How well do first-principles methods describe CoSb2O3Br2 (P-1)?

Néel temperature: calculated: r²SCAN+U+rVV10 5.6 K | measured: 9 K (roughly)